ZrOSe [F-43m]; r2SCAN meta-GGA; formation energy: -1.70 eV per atom
1T-VTe2 [P-3m1]; DFT (PBEsol); formation energy: -0.32 eV per atom
Au2ZnSnSe4 [Aem2]; AM05 (remark: doubtful: it includes the strain energy of another functional's geometry); formation energy: -0.18 eV per atom
MgPbSe2 [No. 160]; DFT-LDA; formation energy: -0.70 eV per atom
NbAsF [No. 65]; PET-MAD-S 1.6 (machine-learned potential); formation energy: -1.25 eV per atom
Ga4PAs2Sb [Pm]; PET-MAD-S 1.6 (machine-learned potential); formation energy: -0.37 eV per atom
VSn3S4Se4 [P-3m1]; DFT (PBE) (remark: doubtful: it includes the strain energy of another functional's geometry); formation energy: -0.35 eV per atom
LiScMn2O4 [No. 123]; optB88-vdW (remark: not the ground state; doubtful: it includes the strain energy of another functional's geometry); formation energy: -2.38 eV per atom
PbBi2TiO6 [No. 146]; revPBE (remark: doubtful: it includes the strain energy of another functional's geometry); formation energy: -1.47 eV per atom
SiGe [No. 194]; r2SCAN meta-GGA; formation energy: 0.48 eV per atom
YSc2InN4 [No. 10]; DFT (PBE) (remark: doubtful: it includes the strain energy of another functional's geometry); formation energy: -1.26 eV per atom
Cs2AgSbI6 [Fm-3m]; r2SCAN meta-GGA; formation energy: -1.10 eV per atom
Zn2SSe [No. 216]; WC (remark: doubtful: it includes the strain energy of another functional's geometry); formation energy: -0.73 eV per atom
Mo2TeSe [P3m1]; PET-OMAD-S (machine-learned potential) (remark: doubtful: it includes the strain energy of another functional's geometry); formation energy: 0.10 eV per atom
Zr6AlSb [No. 12]; DFT (PBE) (remark: doubtful: it includes the strain energy of another functional's geometry); formation energy: -0.29 eV per atom
In6P5As [C222]; PET-OMAD-S (machine-learned potential); formation energy: -0.20 eV per atom
W4Mo3N7 [No. 156]; PET-OMat-S (machine-learned potential); formation energy: -0.30 eV per atom
PbCdS2 [No. 8]; rev-vdW-DF2; formation energy: -0.50 eV per atom
Lu2ScAlO6 [No. 187]; DFT-LDA; formation energy: -3.88 eV per atom
CsRbPb2I6 [P4/mmm]; MACE-MPA-0+D3(BJ) (machine-learned potential); formation energy: -1.25 eV per atom
4H-ZnS [P63mc], started as P63mc (form 2); DFT-LDA (remark: doubtful: it includes the strain energy of another functional's geometry); formation energy: -0.94 eV per atom; vs measured: ZnS (phase not stated): formation enthalpy = -206 kJ/mol, or -1.07 eV/atom (298 K)
PbCdSe2 [No. 8]; AM05 (remark: doubtful: it includes the strain energy of another functional's geometry); formation energy: -0.44 eV per atom
TiMoN2 [No. 123]; DFT (PBE) (remark: doubtful: it includes the strain energy of another functional's geometry); formation energy: -0.88 eV per atom
WO3 [P-421m]; DFT (PBEsol) (remark: doubtful: it includes the strain energy of another functional's geometry); formation energy: -2.20 eV per atom; vs measured: WO3 (P21/c): formation enthalpy = -842.9 kJ/mol